Calculated properties

When the Ta-Co-Al compound TaCo2Al3 in P4/mmm, tetragonal is calculated with PBEsol, the C33 is 257.6 GPa, the C44 is 142.3 GPa, the VRH Poisson's ratio is 0.254, the v_L (polycrystal) is 6.321 km s⁻¹, the polycrystalline shear wave velocity is 3.630 km s⁻¹ and the Debye temperature Θ_D from the average sound velocity is 511.6 K.
We ran PBEsol on La6InPb2 in P-62m and found that its C33 is 48.24 GPa, its C44 is 14.88 GPa, its VRH Poisson's ratio is 0.369, its v_L (polycrystal) is 2.881 km s⁻¹, its polycrystalline shear wave velocity is 1.312 km s⁻¹ and its Debye temperature Θ_D from the average sound velocity is 137.8 K.
We ran vdW-DF2 on LaHAt2 in R3m (on the lattice of LaFAt2) and found that its C33 is 18.10 GPa, its C44 is 3.38 GPa and its VRH Poisson's ratio is 0.270.
We ran r2SCAN on ScRhSnAl4 in P4/mmm and found that its C33 is 197.6 GPa, its C44 is 40.77 GPa, its VRH Poisson's ratio is 0.283, its v_L (polycrystal) is 5.940 km s⁻¹, its polycrystalline shear wave velocity is 3.269 km s⁻¹ and its Debye temperature Θ_D from the average sound velocity is 415.1 K.
We ran PBEsol on SiC in P3m1 and found that its C33 is 527.4 GPa, its C44 is 119.8 GPa, its VRH Poisson's ratio is 0.188, its v_L (polycrystal) is 11.75 km s⁻¹, its polycrystalline shear wave velocity is 7.282 km s⁻¹ and its Debye temperature Θ_D from the average sound velocity is 1086 K. When SiC (3C, F-43m) is measured, the Debye temperature is 1200 K (quoted as acoustic-phonon Debye temperature, approximate). When SiC (4H, P63mc) is measured, the Poisson's ratio is 0.14. When SiC (phase not stated) is measured, the longitudinal speed of sound is 12021 m/s (ceramic, direct sintered, density 3.147 g/cm3, ultrasonic) and the transverse speed of sound is 7220 m/s (ceramic, sintered, high density plate, ultrasound).
We ran PBEsol on PtNi2Si4 (platinum nickel silicide) in R-3m, rhombohedral and found that its C33 is 389.4 GPa, its C44 is 86.08 GPa, its VRH Poisson's ratio is 0.328, its v_L (polycrystal) is 6.057 km s⁻¹, its polycrystalline shear wave velocity is 3.064 km s⁻¹ and its Debye temperature Θ_D from the average sound velocity is 429.5 K.
We ran PBEsol on RbMg4PAs2 in P4/mmm, tetragonal (on the lattice of CsMg4PAs2) and found that its C33 is 36.08 GPa, its C44 is 4.32 GPa and its VRH Poisson's ratio is 0.264.
We ran HSE06 on the Sc-Rh-Au-Ga compound Sc4RhAu2Ga in R-3m, rhombohedral and found that its C33 is 196.9 GPa, its C44 is 38.88 GPa, its VRH Poisson's ratio is 0.333, its v_L (polycrystal) is 4.492 km s⁻¹, its polycrystalline shear wave velocity is 2.248 km s⁻¹ and its Debye temperature Θ_D from the average sound velocity is 282.9 K.
When Sc4InC2Pb in P-6m2, hexagonal is calculated with r2SCAN, the C33 is 181.6 GPa, the C44 is 52.70 GPa, the VRH Poisson's ratio is 0.228, the v_L (polycrystal) is 5.470 km s⁻¹, the polycrystalline shear wave velocity is 3.247 km s⁻¹ and the Debye temperature Θ_D from the average sound velocity is 403.7 K.
When the Sc-Au-Pd compound ScAuPd in P4/mmm, tetragonal is calculated with r2SCAN, the C33 is 213.4 GPa, the C44 is 51.54 GPa and the VRH Poisson's ratio is 0.363.
When the Nb-Al compound Nb3Al in P4/mmm, tetragonal is calculated with PBEsol, the C33 is 255.9 GPa, the C44 is 61.04 GPa, the VRH Poisson's ratio is 0.331, the v_L (polycrystal) is 5.832 km s⁻¹, the polycrystalline shear wave velocity is 2.933 km s⁻¹ and the Debye temperature Θ_D from the average sound velocity is 380.6 K. Experimentally, Nb3Al (Pm-3n) has a Debye temperature of 283 K (calorimetric, low-temperature specific heat). Experimentally, Nb3Al (phase not stated) has a longitudinal speed of sound of 5.64 km/s (polycrystal, 4.2 K).
We ran r2SCAN on Ba2AuN (barium gold nitride) in R-3m, rhombohedral and found that its C33 is 77.95 GPa, its C44 is 24.14 GPa, its VRH Poisson's ratio is 0.307, its v_L (polycrystal) is 2.995 km s⁻¹, its polycrystalline shear wave velocity is 1.579 km s⁻¹ and its Debye temperature Θ_D from the average sound velocity is 172.7 K.